{"formula": "orthorhombic Pb7CdTe8", "sg": "Pmmm", "xc": "GGA-PBEsol", "average volume per atom [Å^3/atom]": 33}
{"formula": "monoclinic TiGe3Te8", "sg": "P2", "xc": "GGA-PBEsol", "average volume per atom [Å^3/atom]": 28}
{"formula": "rhombohedral Te2Se", "sg": "R3m", "case": "-2% biaxial strain parallel to (0001)", "xc": "rev-vdW-DF2", "average volume per atom [Å^3/atom]": 30}
{"formula": "Ta2AgBr12", "sg": "P-1", "xc": "HSE06+D3(BJ)", "average volume per atom [Å^3/atom]": 29}
{"formula": "TiRhCuAl", "sg": "F-43m", "xc": "r²SCAN", "average volume per atom [Å^3/atom]": 14}
{"formula": "orthorhombic OsB", "sg": "Immm", "xc": "PET-MAD-S 1.6 (machine-learned potential)", "average volume per atom [Å^3/atom]": 10}
{"formula": "orthorhombic Rh2CdIn3", "sg": "Fmmm", "xc": "DFT-LDA", "average volume per atom [Å^3/atom]": 20}
{"formula": "tetragonal ZrAu4Zn3", "sg": "P4/mmm", "xc": "N12", "average volume per atom [Å^3/atom]": 17}
{"formula": "ZrTe4", "sg": "P4/mcc", "xc": "BEEF-vdW", "average volume per atom [Å^3/atom]": 33}
{"formula": "full-Heusler MnCo2Si", "case": "+0.5% biaxial strain parallel to (001)", "experimental value": "unstrained MnCo2Si (Fm-3m): volume = 11.09 Å³/atom (diffraction)", "xc": "GGA-PBEsol", "average volume per atom [Å^3/atom]": 11}
{"formula": "cubic PdGe", "sg": "P213", "case": "under an applied pressure of 15 GPa", "experimental value": "PdGe (Pnma) at ambient pressure: volume = 15.75 Å³/atom (diffraction)", "xc": "r²SCAN", "average volume per atom [Å^3/atom]": 14}
{"formula": "Ga4C3", "sg": "R-3m", "xc": "r²SCAN", "average volume per atom [Å^3/atom]": 12}
{"formula": "monoclinic FePTe", "sg": "P21/c", "xc": "LAK", "average volume per atom [Å^3/atom]": 17}
{"formula": "tetragonal Ti4MoIr3", "sg": "I4/mmm", "xc": "GGA-PBEsol", "average volume per atom [Å^3/atom]": 15}
{"formula": "rhombohedral SnGe", "sg": "R-3m", "case": "under an applied pressure of 1 GPa", "xc": "GFN1-xTB (tight binding)", "average volume per atom [Å^3/atom]": 28}
{"formula": "tetragonal Cu3In", "sg": "I4/mmm", "xc": "r²SCAN", "average volume per atom [Å^3/atom]": 14}